First-principles data

[MS-B86bl] CsRbCaBrI3 (No. 44), with the lattice vectors of CsRbCaClI3: computed smallest direct gap = 4.667 eV
[r2SCAN+rVV10] Pb2Sn2SeS2Te (No. 8): volume = 27.9 Å³ per atom
[vdW-DF3-opt1] AlClIBr (No. 1): volume = 28.3 Å³ per atom
[PBEsol] Y3SeS2 (P-3m1): lowest optical phonon at the zone centre (negative if imaginary) = 113.3 cm⁻¹, resistivity from phonons at 300 K (in the basal plane) = 27.48 μΩ cm, resistivity from phonons at 300 K (along c) = 29.32 μΩ cm, electron-phonon coupling constant λ = 0.614, electrons' mean free path at 300 K = 4.679 nm
[r2SCAN] AuRhIn2 (No. 123): volume = 18.0 Å³ per atom
[r2SCAN] WPt2Al (P4/mmm): volume = 14.8 Å³ per atom
[r2SCAN] B1 magnesium selenide, shear strain of +5.4% between the [110] and [001] directions: mean distance to the nearest neighbour = 2.732 Å, shortest distance from Mg to its first shell of neighbours = 2.732 Å, longest distance from Mg to its first shell of neighbours = 2.733 Å
[r2SCANh] B3PAsSb (No. 156): computed band gap = 1.15 eV
[r2SCAN+SOC] SrLa2InN (No. 123): volume = 27.7 Å³ per atom
[PBEsol] In2Al4N3As3 (No. 156): elastic constant C33 = 185.0 GPa, elastic constant C44 = 33.10 GPa, Poisson's ratio (Hill average) = 0.331, Vickers hardness (empirical estimate) = 5.475 GPa, longitudinal speed of sound in a polycrystal = 5.541 km/s, transverse speed of sound in a polycrystal = 2.783 km/s
[PBEsol] Zr2CN (No. 156): density of states within about 0.4 eV of the Fermi level = 0.250 states/eV per atom
[AM05] strontium aluminosilicate (No. 147): formation energy = -2.91 eV per atom
[PET-OMAD-S (machine-learned potential)] Ag4CdN2 (No. 166): volume = 16.2 Å³ per atom
[HSE06+D3(BJ)] tantalum diselenide (No. 166), uniaxial [11-20] strain of -1.5%: volume = 20.5 Å³ per atom; vs expt.: unstrained TaSe2 (P63/mmc): volume 21.58 Å³/atom (diffraction)
[rev-vdW-DF2] In3GaSe3S (No. 160), shear strain of +4.5% between the [1-100] and [0001] directions: energy relative to the unstrained cell = 1.275 meV/atom, shear stress = 0.296 GPa
[WC] In2GaAlAs4 (No. 121): computed band gap = 0.20 eV